Relaxed structures from a DFT study of interstitial W in Si2CN4 (Aea2)

They can include metastable forms and reference structures, such as a clean host or a free molecule. Learned potentials proposed many of the starting structures, and made any amorphous part.

A periodic cell (24 C, 96 N, 48 Si and 1 W atoms, charge +3, atomic moments summing to 0.9 μB), relaxed in r2SCAN with forces of up to 0.12 eV/Å left:
169
Lattice="0 -13.9259 0 0 0 -14.5487 10.9346 -6.963 -7.2743" pbc="T T T"
N 10.24 -17.142 -21.072
Si 7.653 -18.01 -19.401
Si 10.421 -16.794 -19.383
Si 8.792 -9.706 -19.381
C 8.252 -6.893 -19.154
N 10.892 -15.196 -19.148
N 8.527 -8.069 -19.109
N 8.002 -5.716 -19.15
N 7.549 -10.659 -18.659
N 8.891 -17.073 -18.647
N 10.299 -10.135 -18.644
Si 8.737 -16.706 -16.973
Si 7.715 -11.06 -16.993
Si 10.456 -9.776 -16.957
Si 4.948 -9.749 -16.978
Si 6.012 -4.128 -16.985
C 8.212 -13.886 -16.75
N 8.334 -15.087 -16.696
N 8.068 -12.689 -16.737
N 10.908 -8.172 -16.719
C 5.415 -6.929 -16.709
N 5.579 -5.733 -16.706
N 5.229 -8.12 -16.639
N 2.749 -15.164 -16.332
N 7.512 -17.685 -16.224
N 10.256 -17.071 -16.238
N 6.188 -10.707 -16.237
N 3.444 -10.22 -16.224
N 8.923 -10.097 -16.226
N 4.787 -3.124 -16.219
Si 7.681 -18.038 -14.553
Si 4.945 -16.731 -14.559
Si 10.412 -16.709 -14.562
Si 0.522 -11.068 -14.574
Si 6.072 -11.05 -14.571
Si 8.769 -9.727 -14.552
Si 2.183 -4.316 -14.567
Si 3.274 -9.872 -14.548
C 0.154 -13.98 -14.392
N 0.129 -12.798 -14.396
N 5.727 -12.782 -14.377
N 10.755 -15.084 -14.29
N 4.691 -14.99 -14.282
C 5.269 -13.869 -14.35
C 10.924 -13.892 -14.266
N 2.859 -8.245 -14.28
N 8.375 -8.108 -14.291
C 2.807 -7.048 -14.271
C 8.154 -6.925 -14.295
N 0.406 -1.3 -14.332
W 2.514 -15.087 -14.158
N 2.765 -5.832 -14.202
N 7.912 -5.743 -14.234
N 6.164 -17.581 -13.773
N 8.897 -17.084 -13.803
N 2.05 -10.868 -13.822
N 7.553 -10.719 -13.799
N 4.783 -10.228 -13.8
N 10.272 -10.081 -13.79
N 0.706 -3.918 -13.776
N 3.337 -3.137 -13.821
C 2.586 -13.968 -12.351
N 2.713 -15.257 -12.161
Si 8.736 -16.71 -12.129
Si 2.199 -11.195 -12.114
Si 7.717 -11.063 -12.111
Si 4.942 -9.809 -12.125
Si 10.435 -9.735 -12.116
Si 0.509 -4.24 -12.071
Si 6.025 -4.142 -12.106
C 5.436 -6.961 -11.962
Si 3.249 -2.977 -12.031
N 8.342 -15.088 -11.871
C 8.232 -13.886 -11.892
N 8.107 -12.686 -11.862
N 5.242 -8.151 -11.946
C 0.017 -7.033 -11.856
N 5.61 -5.764 -11.946
N 2.521 -12.857 -11.805
N 10.868 -8.132 -11.806
N 0.086 -5.83 -11.785
N 7.519 -17.682 -11.365
N 10.25 -17.082 -11.386
N 0.681 -10.842 -11.38
N 6.192 -10.724 -11.373
N 3.433 -10.235 -11.394
N 8.915 -10.067 -11.361
N 4.78 -3.183 -11.363
N 2.051 -3.924 -11.33
Si 7.668 -18.031 -9.683
Si 4.933 -16.716 -9.673
Si 10.402 -16.741 -9.716
Si 0.524 -11.129 -9.677
Si 6.041 -11.079 -9.692
Si 3.273 -9.824 -9.72
Si 8.777 -9.72 -9.682
Si 2.215 -4.218 -9.618
N 5.244 -15.076 -9.5
C 5.492 -13.894 -9.477
N 2.888 -8.193 -9.538
N 10.871 -15.154 -9.408
C 0.038 -13.931 -9.422
N 5.738 -12.717 -9.413
C 2.752 -7.004 -9.438
C 8.278 -6.911 -9.415
N 8.036 -5.732 -9.427
N 0.106 -12.729 -9.343
N 8.554 -8.085 -9.323
N 2.621 -5.811 -9.288
N 2.054 -10.769 -8.958
N 4.794 -10.138 -8.963
N 6.158 -17.661 -8.933
N 8.897 -17.064 -8.947
N 7.548 -10.671 -8.943
N 10.296 -10.155 -8.94
N 0.693 -3.826 -8.924
N 3.413 -3.165 -8.947
Si 8.732 -16.677 -7.275
Si 2.221 -11.078 -7.273
Si 7.71 -11.027 -7.269
Si 10.47 -9.876 -7.274
Si 4.957 -9.726 -7.298
Si 5.988 -4.084 -7.252
Si 3.254 -2.772 -7.27
Si 0.535 -4.133 -7.237
N 5.314 -8.093 -7.074
C 5.471 -6.898 -7.051
N 2.861 -15.083 -7.028
N 8.463 -15.03 -7.017
C 2.729 -13.885 -7.022
C 8.297 -13.833 -7.027
N 8.153 -12.634 -6.979
N 5.631 -5.705 -6.971
N 2.594 -12.69 -6.947
N 0.151 -5.737 -6.898
N 7.503 -17.618 -6.519
N 0.699 -10.708 -6.538
N 6.196 -10.668 -6.53
N 3.443 -10.091 -6.544
N 8.947 -10.019 -6.53
N 2.06 -3.76 -6.513
N 4.773 -3.097 -6.509
Si 0.537 -11.073 -4.876
Si 6.033 -11.026 -4.859
Si 3.289 -9.719 -4.878
Si 4.934 -16.651 -4.837
Si 2.22 -4.114 -4.847
C 0.052 -13.895 -4.598
C 5.478 -13.842 -4.593
N 0.192 -12.698 -4.578
N 5.677 -12.655 -4.591
N 2.893 -8.104 -4.596
C 2.78 -6.904 -4.598
N 5.263 -15.029 -4.51
N 2.673 -5.703 -4.524
N 6.14 -17.642 -4.094
N 2.064 -10.702 -4.128
N 4.797 -10.076 -4.106
N 0.697 -3.789 -4.101
N 3.395 -3.07 -4.081
Si 2.198 -11.067 -2.481
Si 0.532 -4.189 -2.451
Si 3.253 -2.859 -2.408
N 2.548 -12.792 -2.321
C 0.041 -6.992 -2.172
C 2.667 -13.957 -2.143
N 0.161 -5.793 -2.132
N 0.688 -10.792 -1.702
N 2.062 -3.861 -1.665

A periodic cell (24 C, 96 N, 48 Si and 1 W atoms, charge +1, atomic moments summing to 0.8 μB), relaxed in r2SCAN with forces of up to 0.13 eV/Å left:
169
Lattice="0 -13.9259 0 0 0 -14.5487 10.9346 -6.963 -7.2743" pbc="T T T"
N 10.871 -19.853 -21.717
N 10.262 -17.186 -21.088
Si 7.649 -18.033 -19.406
Si 10.431 -16.827 -19.416
Si 8.791 -9.723 -19.4
N 10.855 -15.207 -19.171
C 8.235 -6.915 -19.16
N 8.499 -8.092 -19.101
N 7.962 -5.742 -19.145
N 8.896 -17.105 -18.658
N 7.546 -10.678 -18.666
N 10.289 -10.159 -18.652
Si 8.74 -16.726 -16.989
Si 7.711 -11.074 -17
Si 4.937 -9.782 -16.965
Si 10.444 -9.779 -16.974
Si 6.001 -4.139 -16.982
C 8.221 -13.902 -16.773
N 8.087 -12.704 -16.762
N 8.34 -15.103 -16.719
N 10.876 -8.167 -16.741
C 5.416 -6.953 -16.706
N 5.601 -5.759 -16.709
N 5.216 -8.142 -16.636
N 2.762 -15.171 -16.329
N 7.509 -17.692 -16.229
N 10.253 -17.08 -16.242
N 6.188 -10.736 -16.238
N 3.44 -10.261 -16.226
N 8.915 -10.105 -16.23
N 4.774 -3.159 -16.217
Si 7.669 -18.032 -14.554
Si 10.407 -16.713 -14.57
Si 0.491 -11.281 -14.566
Si 6.058 -11.109 -14.57
Si 8.756 -9.739 -14.556
Si 2.18 -4.346 -14.559
Si 4.894 -16.757 -14.548
Si 3.237 -9.953 -14.542
C 0.63 -13.95 -14.357
N 5.767 -12.824 -14.379
N 10.748 -15.082 -14.307
N 4.722 -15.023 -14.282
C 5.286 -13.911 -14.348
C 10.924 -13.891 -14.284
N 2.832 -8.326 -14.271
N 8.37 -8.113 -14.304
C 2.751 -7.129 -14.309
C 8.157 -6.926 -14.305
N 2.685 -5.918 -14.288
N 0.431 -1.358 -14.307
N 7.926 -5.743 -14.244
W 2.408 -14.978 -14.138
N 6.163 -17.584 -13.785
N 8.897 -17.09 -13.804
N 2.041 -10.949 -13.815
N 7.543 -10.727 -13.803
N 4.774 -10.268 -13.806
N 10.263 -10.089 -13.794
N 0.676 -3.995 -13.79
N 3.349 -3.255 -13.819
C 2.594 -13.9 -12.365
N 2.749 -15.211 -12.175
Si 8.737 -16.72 -12.126
Si 2.21 -11.247 -12.109
Si 7.705 -11.068 -12.114
Si 4.929 -9.816 -12.143
Si 10.427 -9.744 -12.115
Si 0.513 -4.258 -12.086
Si 6.005 -4.131 -12.121
Si 3.229 -2.935 -12.084
N 5.261 -8.155 -11.991
C 5.441 -6.962 -11.99
N 5.61 -5.764 -11.958
N 8.36 -15.09 -11.882
C 8.23 -13.891 -11.895
N 8.091 -12.693 -11.857
N 10.853 -8.137 -11.822
C 0.019 -7.048 -11.84
N 2.585 -12.851 -11.669
N 0.121 -5.849 -11.715
N 7.506 -17.679 -11.374
N 10.247 -17.1 -11.381
N 0.687 -10.843 -11.374
N 6.184 -10.72 -11.376
N 3.42 -10.203 -11.405
N 8.908 -10.08 -11.365
N 4.76 -3.186 -11.375
N 2.041 -3.892 -11.341
Si 7.66 -18.041 -9.693
Si 10.427 -16.79 -9.697
Si 4.919 -16.713 -9.696
Si 0.534 -11.128 -9.684
Si 6.036 -11.08 -9.696
Si 3.275 -9.811 -9.734
Si 8.778 -9.734 -9.679
Si 2.212 -4.191 -9.644
N 5.234 -15.074 -9.504
C 5.473 -13.892 -9.488
N 2.909 -8.174 -9.521
N 7.977 -5.752 -9.465
N 10.879 -15.184 -9.41
C 0.036 -13.928 -9.429
N 5.719 -12.715 -9.42
N 8.495 -8.104 -9.358
C 2.758 -6.983 -9.449
C 8.242 -6.926 -9.434
N 0.123 -12.729 -9.321
N 2.616 -5.79 -9.318
N 8.901 -17.097 -8.952
N 2.055 -10.744 -8.957
N 4.794 -10.13 -8.968
N 6.152 -17.648 -8.943
N 7.548 -10.696 -8.948
N 10.29 -10.163 -8.941
N 0.691 -3.812 -8.93
N 3.411 -3.16 -8.945
Si 8.764 -16.722 -7.273
Si 2.223 -11.066 -7.28
Si 7.723 -11.052 -7.273
Si 10.503 -9.84 -7.265
Si 4.963 -9.73 -7.301
Si 5.987 -4.079 -7.263
Si 3.256 -2.77 -7.271
Si 0.535 -4.125 -7.247
N 5.324 -8.096 -7.069
C 5.468 -6.898 -7.062
N 2.869 -15.077 -7.024
N 8.477 -15.065 -7.03
C 2.731 -13.879 -7.032
C 8.297 -13.87 -7.036
N 2.594 -12.684 -6.97
N 8.13 -12.672 -6.985
N 5.609 -5.702 -6.998
N 0.16 -5.737 -6.92
N 7.501 -17.636 -6.522
N 0.702 -10.695 -6.543
N 6.201 -10.676 -6.538
N 3.449 -10.091 -6.543
N 8.951 -10.046 -6.539
N 2.054 -3.748 -6.511
N 4.769 -3.107 -6.504
Si 0.54 -11.072 -4.88
Si 6.031 -11.038 -4.867
Si 3.289 -9.727 -4.871
Si 4.923 -16.665 -4.828
Si 2.214 -4.105 -4.841
C 0.048 -13.901 -4.621
C 5.476 -13.857 -4.598
N 0.196 -12.706 -4.627
N 5.666 -12.668 -4.606
N 2.912 -8.101 -4.604
C 2.786 -6.903 -4.61
N 5.275 -15.045 -4.515
N 2.671 -5.702 -4.548
N 6.135 -17.655 -4.094
N 2.057 -10.696 -4.132
N 4.799 -10.09 -4.103
N 0.688 -3.793 -4.102
N 3.385 -3.07 -4.07
Si 2.193 -11.118 -2.485
N 2.585 -12.819 -2.417
Si 0.52 -4.202 -2.445
Si 3.234 -2.86 -2.386
C 0.026 -7.02 -2.194
N 0.116 -5.816 -2.19
C 2.676 -13.97 -2.14
N 0.694 -10.845 -1.698
N 2.051 -3.894 -1.671

A periodic cell (24 C, 96 N and 48 Si atoms), relaxed in r2SCAN:
168
Lattice="0 -13.9259 0 0 0 -14.5487 10.9346 -6.963 -7.2743" pbc="T T T"
N 10.839 -8.195 -21.544
N 10.255 -17.125 -21.079
Si 7.665 -18.06 -19.405
Si 10.415 -16.774 -19.403
Si 8.752 -9.775 -19.398
C 8.211 -6.954 -19.173
N 8.006 -5.767 -19.153
N 10.806 -15.153 -19.146
N 8.417 -8.142 -19.135
N 8.895 -17.112 -18.653
N 7.518 -10.722 -18.648
N 10.259 -10.157 -18.649
Si 8.739 -16.742 -16.98
Si 7.679 -11.095 -16.976
Si 4.933 -9.781 -16.973
Si 10.417 -9.792 -16.975
Si 6.005 -4.139 -16.978
C 8.21 -13.918 -16.755
N 8.366 -15.114 -16.727
N 8.055 -12.723 -16.726
N 5.284 -8.153 -16.687
N 10.814 -8.172 -16.722
C 5.465 -6.962 -16.74
N 5.647 -5.771 -16.735
N 7.518 -17.703 -16.227
N 10.253 -17.101 -16.23
N 6.162 -10.742 -16.228
N 3.422 -10.163 -16.226
N 8.898 -10.131 -16.224
N 4.779 -3.187 -16.222
Si 7.672 -18.061 -14.551
Si 10.406 -16.743 -14.554
Si 0.531 -11.139 -14.556
Si 6.015 -11.111 -14.554
Si 4.929 -16.751 -14.546
Si 3.26 -9.816 -14.549
Si 8.745 -9.773 -14.548
Si 2.205 -4.184 -14.546
N 5.271 -15.12 -14.275
N 10.773 -15.117 -14.298
C 5.472 -13.932 -14.314
N 0.132 -12.759 -14.296
N 5.674 -12.744 -14.293
N 2.864 -8.2 -14.277
N 8.39 -8.144 -14.283
C 2.727 -7.003 -14.307
C 8.213 -6.952 -14.314
N 2.588 -5.806 -14.278
N 8.037 -5.761 -14.284
C 0.017 -0.033 -14.314
N 6.159 -17.705 -13.799
N 8.892 -17.099 -13.8
N 2.049 -10.796 -13.804
N 7.522 -10.734 -13.798
N 4.782 -10.161 -13.807
N 10.256 -10.138 -13.797
N 0.689 -3.836 -13.794
N 3.419 -3.209 -13.8
Si 8.737 -16.739 -12.123
Si 2.209 -11.14 -12.125
Si 7.678 -11.096 -12.123
Si 4.934 -9.79 -12.133
Si 10.417 -9.783 -12.121
Si 0.535 -4.179 -12.114
Si 6.003 -4.145 -12.125
Si 3.259 -2.847 -12.126
N 2.861 -15.155 -11.859
N 8.369 -15.112 -11.857
C 2.728 -13.958 -11.885
C 8.213 -13.917 -11.89
N 8.058 -12.721 -11.863
N 5.29 -8.159 -11.872
C 0.01 -6.994 -11.88
C 5.465 -6.966 -11.897
N 5.64 -5.774 -11.863
N 2.593 -12.76 -11.848
N 10.812 -8.164 -11.847
N 0.149 -5.797 -11.825
N 7.516 -17.705 -11.376
N 10.254 -17.103 -11.379
N 0.691 -10.786 -11.377
N 6.161 -10.74 -11.377
N 3.424 -10.162 -11.382
N 8.898 -10.128 -11.373
N 2.054 -3.824 -11.369
N 4.778 -3.185 -11.377
Si 7.667 -18.062 -9.7
Si 10.414 -16.761 -9.7
Si 4.929 -16.734 -9.705
Si 0.532 -11.121 -9.695
Si 6.01 -11.095 -9.701
Si 3.263 -9.793 -9.709
Si 8.752 -9.775 -9.694
Si 2.208 -4.163 -9.689
N 5.27 -15.1 -9.456
C 5.464 -13.911 -9.468
N 2.877 -8.17 -9.466
C 2.735 -6.973 -9.456
C 8.212 -6.956 -9.454
C 0.013 -0.011 -9.456
N 10.809 -15.146 -9.418
N 0.146 -12.739 -9.402
N 5.657 -12.722 -9.42
N 8.424 -8.142 -9.415
N 2.593 -5.778 -9.384
N 8.002 -5.769 -9.43
N 6.157 -17.682 -8.95
N 8.896 -17.108 -8.952
N 2.051 -10.763 -8.953
N 4.782 -10.134 -8.958
N 3.42 -3.179 -8.951
N 7.52 -10.725 -8.947
N 10.26 -10.16 -8.946
N 0.691 -3.803 -8.945
Si 8.745 -16.741 -7.277
Si 2.21 -11.103 -7.274
Si 7.673 -11.094 -7.273
Si 4.936 -9.763 -7.284
Si 10.424 -9.808 -7.27
Si 0.539 -4.148 -7.266
Si 5.997 -4.12 -7.276
Si 3.263 -2.81 -7.277
N 2.869 -15.116 -7.021
N 8.404 -15.107 -7.017
C 2.731 -13.919 -7.034
C 8.215 -13.916 -7.045
N 2.592 -12.722 -6.987
N 8.027 -12.726 -7.014
N 5.302 -8.134 -7.032
C 0.004 -6.961 -7.029
C 5.46 -6.938 -7.049
N 0.169 -5.768 -6.971
N 5.616 -5.744 -7.007
N 7.511 -17.69 -6.529
N 0.692 -10.744 -6.531
N 6.16 -10.72 -6.528
N 3.423 -10.125 -6.53
N 8.901 -10.139 -6.524
N 2.055 -3.784 -6.523
N 4.781 -3.15 -6.525
Si 0.533 -11.11 -4.858
Si 6.008 -11.086 -4.854
Si 3.264 -9.778 -4.851
Si 4.931 -16.724 -4.846
Si 2.21 -4.146 -4.849
N 5.276 -15.095 -4.566
C 0.01 -13.93 -4.618
C 5.464 -13.905 -4.609
N 0.143 -12.732 -4.603
N 5.651 -12.714 -4.592
N 2.874 -8.16 -4.58
C 2.736 -6.963 -4.611
N 2.596 -5.766 -4.58
N 6.156 -17.686 -4.101
N 2.05 -10.757 -4.109
N 4.782 -10.129 -4.104
N 0.692 -3.8 -4.101
N 3.422 -3.174 -4.095
Si 2.209 -11.129 -2.436
Si 0.536 -4.168 -2.427
Si 3.26 -2.836 -2.416
C 2.731 -13.951 -2.188
N 2.594 -12.754 -2.195
C 0.013 -6.986 -2.188
N 0.152 -5.789 -2.171
N 2.868 -15.147 -2.119
N 0.691 -10.781 -1.685
N 2.052 -3.822 -1.674

A periodic cell (12 C, 48 N, 24 Si and 1 W atoms, charge +4, net moment 2 μB), relaxed in HSE06:
85
Lattice="10.9346 0 0 5.4673 -6.963 -7.2743 5.4673 6.963 -7.2743" pbc="T T T"
C 16.041 -0.009 -14.358
N 13.537 -1.315 -12.444
C 13.485 -0.103 -12.1
N 19.408 -1.093 -11.936
C 19.236 0.09 -11.855
N 13.416 1.046 -11.873
N 19.075 1.274 -11.734
Si 7.684 -4.025 -9.731
Si 10.477 -2.816 -9.655
Si 15.883 -2.727 -9.668
Si 11.491 2.784 -9.694
Si 16.975 2.862 -9.691
Si 14.198 4.121 -9.714
Si 8.815 4.215 -9.726
Si 13.196 -4.189 -9.629
N 16.186 -1.075 -9.468
N 10.858 -1.2 -9.361
C 10.945 -0.004 -9.403
C 16.514 0.074 -9.422
N 11.026 1.197 -9.397
N 16.853 1.229 -9.327
N 10.306 3.847 -8.97
N 15.721 3.758 -8.957
N 11.658 -3.851 -8.923
N 17.131 -3.687 -8.941
N 8.957 -3.235 -8.927
N 14.383 -3.142 -8.927
N 13.008 3.139 -8.948
N 7.549 3.383 -8.812
Si 11.521 -4.2 -7.253
Si 5.987 -4.061 -7.281
Si 14.2 -2.767 -7.251
Si 7.711 2.561 -7.283
Si 13.195 2.837 -7.266
Si 10.453 4.149 -7.299
Si 15.881 4.172 -7.326
N 5.697 5.778 -7.252
C 5.528 -6.907 -7.22
N 5.493 -5.738 -7.16
Si 8.779 -2.969 -7.246
W 7.757 5.188 -7.219
N 10.006 5.832 -7.086
N 11.081 -5.909 -7.045
N 13.802 -1.155 -6.968
C 8.173 -0.198 -7.003
C 13.649 0.034 -6.968
N 7.984 0.995 -7.023
N 8.349 -1.364 -6.929
N 13.49 1.226 -6.91
N 7.534 -3.945 -6.529
N 13.025 -3.824 -6.512
N 10.279 -3.3 -6.486
N 15.741 -3.11 -6.505
N 11.703 3.347 -6.508
N 6.353 3.422 -6.512
N 8.93 3.613 -6.509
N 14.434 3.838 -6.524
N 5.601 1.256 -4.883
Si 7.673 -4.174 -4.83
Si 13.193 -4.1 -4.823
Si 10.436 -2.793 -4.842
Si 5.003 -2.739 -4.836
Si 6.03 2.874 -4.819
Si 11.509 2.879 -4.847
Si 8.758 4.038 -4.782
Si 14.265 4.232 -4.843
N 10.715 -1.127 -4.666
C 5.504 0.066 -4.726
C 10.913 0.059 -4.686
N 11.1 1.252 -4.664
N 5.399 -1.117 -4.541
N 6.173 -3.793 -4.096
N 11.691 -3.704 -4.061
N 8.926 -3.257 -4.102
N 3.454 -3.054 -4.102
N 13.016 3.282 -4.111
N 4.836 3.843 -4.077
N 10.281 3.872 -4.083
N 7.547 3.132 -4.039
N 2.51 1.211 -2.336
C 8.256 -0.028 -2.162
C 2.647 0.063 -2.187
N 8.388 -1.221 -2.148
N 8.137 1.164 -2.105
N 2.729 -1.16 -1.906

A periodic cell (12 C, 48 N, 24 Si and 1 W atoms, charge +3, net moment 1 μB), relaxed in HSE06 with forces of up to 0.20 eV/Å left:
85
Lattice="10.9346 0 0 5.4673 -6.963 -7.2743 5.4673 6.963 -7.2743" pbc="T T T"
C 11.079 -0.04 -14.391
C 16.19 0.087 -14.32
C 13.524 -0.011 -12.344
N 13.658 -1.293 -12.184
N 19.35 -1.101 -11.875
C 19.192 0.089 -11.901
N 19.044 1.279 -11.896
N 13.457 1.096 -11.812
Si 7.668 -4.096 -9.744
Si 10.414 -2.795 -9.692
Si 15.87 -2.817 -9.693
Si 11.469 2.798 -9.681
Si 16.924 2.786 -9.728
Si 8.716 4.122 -9.676
Si 14.206 4.145 -9.703
Si 13.144 -4.18 -9.644
N 16.301 -1.214 -9.471
C 16.424 -0.021 -9.492
N 16.558 1.169 -9.466
N 10.745 -1.172 -9.398
C 10.902 0.017 -9.395
N 11.046 1.208 -9.334
N 17.088 -3.824 -8.962
N 14.352 -3.147 -8.95
N 10.256 3.844 -8.953
N 15.731 3.77 -8.952
N 11.62 -3.782 -8.939
N 8.901 -3.233 -8.945
N 7.514 3.122 -8.945
N 12.977 3.207 -8.943
Si 5.978 -4.098 -7.282
Si 11.49 -4.068 -7.266
Si 8.71 -2.869 -7.273
Si 14.203 -2.731 -7.28
Si 7.645 2.67 -7.295
Si 13.166 2.891 -7.271
Si 15.932 4.069 -7.288
Si 10.405 4.192 -7.296
N 5.591 -5.83 -7.107
N 5.867 5.681 -7.076
N 11.174 -5.797 -7.021
N 8.295 -1.244 -7.022
N 13.93 -1.085 -7.034
C 8.256 -0.053 -7.005
C 13.702 0.093 -7.009
N 10.146 5.929 -7.03
N 8.227 1.156 -6.933
N 13.479 1.274 -6.928
W 7.979 5.835 -6.899
N 8.794 3.862 -6.557
N 7.5 -3.875 -6.533
N 12.976 -3.69 -6.519
N 10.215 -3.219 -6.512
N 15.695 -3.196 -6.508
N 6.16 3.062 -6.509
N 11.648 3.354 -6.516
N 14.398 3.903 -6.544
Si 11.49 2.85 -4.867
Si 14.232 4.234 -4.851
Si 7.661 -4.205 -4.83
Si 13.145 -4.07 -4.848
Si 4.959 -2.815 -4.829
Si 10.385 -2.797 -4.845
Si 5.96 2.758 -4.806
Si 8.708 4.016 -4.774
C 10.927 0.031 -4.689
N 11.136 1.217 -4.688
N 5.42 -1.214 -4.605
N 10.722 -1.15 -4.642
C 5.473 -0.02 -4.571
N 5.519 1.177 -4.471
N 6.136 -3.846 -4.094
N 11.626 -3.746 -4.103
N 8.881 -3.218 -4.099
N 3.406 -3.064 -4.081
N 7.501 3.08 -4.066
N 12.993 3.25 -4.122
N 4.804 3.832 -4.105
N 10.237 3.776 -4.1
N 2.542 1.138 -2.349
C 2.665 -0.015 -2.161
N 8.44 -1.182 -2.141
C 8.243 -0.001 -2.129
N 8.061 1.183 -2.039
N 2.753 -1.215 -1.793

A periodic cell (12 C, 48 N, 24 Si and 1 W atoms, charge +2), relaxed in HSE06 with forces of up to 0.23 eV/Å left:
85
Lattice="10.9346 0 0 5.4673 -6.963 -7.2743 5.4673 6.963 -7.2743" pbc="T T T"
C 11.459 -0.118 -14.31
C 16.212 0.1 -14.325
C 13.526 0.06 -12.35
N 13.697 -1.224 -12.192
N 19.35 -1.102 -11.886
C 19.187 0.088 -11.913
N 19.025 1.276 -11.899
N 13.487 1.14 -11.739
Si 13.134 -4.162 -9.655
Si 7.651 -4.097 -9.746
Si 10.397 -2.796 -9.696
Si 15.871 -2.835 -9.686
Si 11.457 2.808 -9.678
Si 16.911 2.781 -9.727
Si 8.699 4.125 -9.675
Si 14.199 4.152 -9.692
N 16.313 -1.23 -9.463
C 16.428 -0.036 -9.497
N 16.559 1.155 -9.485
N 10.733 -1.167 -9.429
C 10.89 0.023 -9.411
N 11.033 1.213 -9.336
N 17.077 -3.855 -8.959
N 11.611 -3.767 -8.938
N 8.884 -3.224 -8.947
N 14.347 -3.148 -8.949
N 7.499 3.12 -8.948
N 12.963 3.213 -8.937
N 10.234 3.838 -8.947
N 15.716 3.753 -8.944
Si 5.981 -4.231 -7.271
Si 11.482 -4.055 -7.264
Si 8.691 -2.864 -7.269
Si 14.223 -2.754 -7.274
Si 7.631 2.682 -7.287
Si 13.141 2.882 -7.268
Si 15.938 4.046 -7.274
Si 10.366 4.203 -7.291
N 5.62 -5.912 -7.131
N 11.191 -5.777 -7.018
N 8.302 -1.231 -7.03
N 13.973 -1.093 -7.03
C 8.27 -0.039 -7.021
C 13.707 0.078 -7.011
N 8.255 1.169 -6.959
N 5.913 5.571 -7.035
N 10.176 5.946 -7.045
N 13.445 1.253 -6.939
W 7.98 5.958 -6.889
N 8.746 3.885 -6.567
N 7.501 -3.864 -6.524
N 12.966 -3.674 -6.514
N 15.699 -3.258 -6.512
N 10.208 -3.201 -6.511
N 6.12 2.967 -6.513
N 11.616 3.35 -6.518
N 14.385 3.877 -6.544
Si 11.461 2.868 -4.864
Si 14.219 4.229 -4.86
Si 7.661 -4.196 -4.823
Si 13.134 -4.069 -4.848
Si 4.954 -2.836 -4.847
Si 10.376 -2.786 -4.841
Si 5.952 2.741 -4.803
Si 8.679 4.076 -4.795
N 5.396 -1.219 -4.659
C 10.925 0.043 -4.684
N 11.122 1.23 -4.681
N 10.737 -1.141 -4.643
C 5.478 -0.031 -4.561
N 5.554 1.159 -4.399
N 6.133 -3.827 -4.082
N 11.614 -3.745 -4.103
N 8.869 -3.176 -4.095
N 3.399 -3.07 -4.081
N 7.482 3.128 -4.07
N 12.969 3.266 -4.123
N 4.781 3.81 -4.105
N 10.208 3.79 -4.103
N 2.576 1.15 -2.379
C 2.679 -0.006 -2.183
N 8.428 -1.175 -2.117
C 8.236 0.008 -2.131
N 8.041 1.191 -2.084
N 2.764 -1.2 -1.81

A periodic cell (12 C, 48 N, 24 Si and 1 W atoms, charge +1, net moment 1 μB), relaxed in HSE06:
85
Lattice="10.9346 0 0 5.4673 -6.963 -7.2743 5.4673 6.963 -7.2743" pbc="T T T"
C 11.565 0.017 -14.364
C 16.21 0.067 -14.315
C 13.522 0.074 -12.378
N 13.698 -1.228 -12.192
N 19.349 -1.093 -11.869
C 19.19 0.097 -11.895
N 19.023 1.284 -11.868
N 13.5 1.12 -11.689
Si 13.141 -4.154 -9.66
Si 7.652 -4.12 -9.747
Si 10.398 -2.806 -9.682
Si 15.88 -2.83 -9.681
Si 11.467 2.807 -9.676
Si 16.918 2.8 -9.717
Si 8.713 4.14 -9.663
Si 14.208 4.154 -9.699
N 16.292 -1.21 -9.467
C 16.415 -0.018 -9.498
N 16.553 1.173 -9.481
N 10.716 -1.171 -9.403
C 10.892 0.017 -9.397
N 11.049 1.206 -9.329
N 17.088 -3.835 -8.959
N 11.621 -3.772 -8.931
N 8.892 -3.257 -8.942
N 14.353 -3.148 -8.944
N 7.512 3.123 -8.945
N 12.977 3.213 -8.938
N 10.25 3.837 -8.945
N 15.727 3.78 -8.944
Si 5.944 -4.275 -7.272
Si 11.485 -4.095 -7.258
Si 8.678 -2.924 -7.262
Si 14.227 -2.755 -7.267
Si 7.645 2.671 -7.283
Si 13.172 2.901 -7.266
Si 15.958 4.131 -7.274
Si 10.373 4.182 -7.279
N 5.411 -5.888 -7.162
N 5.895 5.652 -7.052
N 11.198 -5.807 -7.02
N 8.269 -1.294 -7.025
N 13.94 -1.093 -7.032
C 8.199 -0.103 -7.039
C 13.712 0.086 -7.015
N 8.14 1.1 -7
N 10.192 5.915 -7.025
N 13.486 1.268 -6.942
W 7.868 5.944 -6.866
N 7.487 -3.919 -6.525
N 12.97 -3.682 -6.51
N 10.208 -3.232 -6.512
N 15.711 -3.214 -6.509
N 6.138 3.027 -6.516
N 11.652 3.351 -6.518
N 8.822 3.762 -6.549
N 14.402 3.904 -6.54
Si 11.472 2.873 -4.868
Si 14.227 4.239 -4.854
Si 7.664 -4.235 -4.825
Si 13.142 -4.06 -4.839
Si 4.964 -2.824 -4.842
Si 10.371 -2.796 -4.849
Si 5.967 2.773 -4.814
Si 8.699 4.081 -4.813
N 10.725 -1.142 -4.673
C 10.923 0.042 -4.707
N 11.125 1.228 -4.705
N 5.401 -1.205 -4.619
C 5.484 -0.013 -4.564
N 5.563 1.181 -4.445
N 6.139 -3.827 -4.079
N 11.621 -3.729 -4.096
N 8.868 -3.188 -4.099
N 3.406 -3.056 -4.075
N 7.495 3.139 -4.071
N 12.978 3.268 -4.126
N 4.791 3.823 -4.096
N 10.222 3.791 -4.096
N 2.564 1.137 -2.426
N 8.421 -1.173 -2.137
C 2.673 -0.003 -2.144
C 8.235 0.011 -2.148
N 8.036 1.192 -2.112
N 2.779 -1.198 -1.787
